Calculated properties

HSEsol gives AlMg2Pd2 in Immm (remark: without LO-TO splitting) a highest zone-center phonon frequency of 382 cm-1. vdW-DF-cx predicts that CrNi5 in Cmmm has a density of states within about 0.2 eV of the Fermi level of 1.496 states/eV per atom, a spin polarisation near the Fermi level of 21.11 % and a largest spin moment on one atom of 1.255 μB. CAM-B3LYP predicts that Zn2SiO4 (zinc silicate) in Cmmm has a theoretical smallest direct gap of 7.114 eV. Experiment gives Zn2SiO4 (willemite, R-3) a band gap of 5.4 eV. SCAN+rVV10 gives CsAuF6 (cesium hexafluoroaurate) in R-3m (-0.5% equibiaxial strain in (0001)) an energy relative to the unstrained cell of 0.480 meV/atom and a mean in-plane stress, positive in tension of -0.322 GPa. HISS+SOC predicts that La4BiAsSb2 in P2/m has a volume of 33.9 Å³/atom. DFT-r2SCAN gives Al2In2N5Sc in R3m a formation energy of -0.93 eV/atom. DFT (LDA) predicts that VSSe in P63mc has a theoretical band gap of 0.00 eV. DFT-r2SCAN predicts that eta-AuSn4 in Ccce (+1.6% biaxial strain in the (010) plane, other dimensions held) has a density of states within about 0.2 eV of the Fermi level of 0.428 states/eV per atom, an energy relative to the unstrained cell of 5.582 meV/atom and a mean in-plane stress, positive in tension of 1.967 GPa. WC gives Cu2Na2SeTe in P-6m2 a formation energy of -0.47 eV/atom. sX-LDA predicts that cubic perovskite BaFeO3 (P = 1.5 GPa) has a theoretical band gap of 0.00 eV. DFT-HSE06 predicts that B19 PdTi (+2.4% equibiaxial strain in (100)) has a theoretical band gap of 0.00 eV. DFT-PBEsol gives Mg2MoO5 in Cmcm a volume of 11.9 Å³/atom. DFT-HSE06 gives ClHIn in I4/mmm (P = 6 GPa) a theoretical smallest direct gap of 3.090 eV. DFT-r2SCAN gives Al4Ba2Ga3InLa2 in I4mm (cell parameters taken from Ba2Sr2InGa3Al4) (remark: without LO-TO splitting) a highest zone-center phonon frequency of 280 cm-1. HSE06+D3(BJ) predicts that AsSnTe2Ti2 in P-4m2 has a volume of 19.6 Å³/atom. r²SCAN+rVV10 gives AlCuPd2 in I4/mmm a density of states within about 0.2 eV of the Fermi level of 0.229 states/eV per atom and a mean Fermi velocity of 10.38 10⁵ m/s. PBEsol+D3(BJ) gives InGaAlN3 in Pmm2 a mean electron effective mass of 0.15 m_e. MS-PBEl gives CaGaSiN in P4/nmm a volume of 17.3 Å³/atom. DFT-HSE06 predicts that AlAsGaSb in Pmm2 (biaxially strained by -1.5% in the (001) plane, cell otherwise fixed) has a theoretical band gap of 0.87 eV. PET-OMat-S (machine-learned potential) gives HfMnPtRh in F-43m a lowest optical phonon at the zone centre (negative if imaginary) of 91.30 cm⁻¹. DFT-HSE06 gives GdIr3Pt2 in P6/mmm a volume of 17.4 Å³/atom. DFT-PBEsol gives trigonal BaSi2 in P-3m1 (+0.75% biaxial strain in the (10-10) plane) a volume of 24.6 Å³/atom. Experiment gives unstrained BaSi2 (P-3m1) a volume of 25.20 Å³/atom (diffraction). GW (G0W0@HSE06) gives Al7AsInN5P2 in Pm (under uniaxial strain of +1% in the [010] direction) a theoretical smallest direct gap of 1.081 eV. DFT-r2SCAN gives AlMn3V2 in Cmmm (+1.6% [100] uniaxial strain, lateral dimensions fixed) (remark: doubtful) a net magnetic moment of 0.68 μB/atom. DFT-PBEsol gives LiSrCuClF5 in P1 a volume of 14.3 Å³/atom. DFT-PBEsol predicts that Fe2CoIr6 in P-31m has a density of states within about 0.4 eV of the Fermi level of 1.080 states/eV per atom, a spin polarisation near the Fermi level of -4.21 %, a shear modulus (Hill average) of 193.6 GPa, a Young's modulus (Hill average) of 481.2 GPa, a highest zone-centre vibration of the computed cell of 289.7 cm⁻¹ and a largest spin moment on one atom of 2.466 μB. r²SCAN+D3(BJ)-ATM predicts that Cs2I4Mg in I4/mmm has a mean electronic relative permittivity of 3.219, a long-wavelength refractive index (mean over directions) of 1.794 and a birefringence (extraordinary less ordinary index) of -0.026. DFT (LDA) predicts that CuNi4Sc in F-43m (P = 2 GPa) has a density of states within about 0.2 eV of the Fermi level of 0.983 states/eV per atom. rVV10 predicts that BrClLuScTe2 in Pmm2 has a volume of 31.5 Å³/atom. DFT-HSE06 predicts that AlHf2Pt2Sb in I-42d has a theoretical smallest direct gap of 1.362 eV. vdW-DF2 gives CsBaCO3F in P-6m2 a bulk modulus of 39 GPa. SCAN predicts that half-Heusler AsCoTi has a theoretical smallest direct gap of 2.303 eV.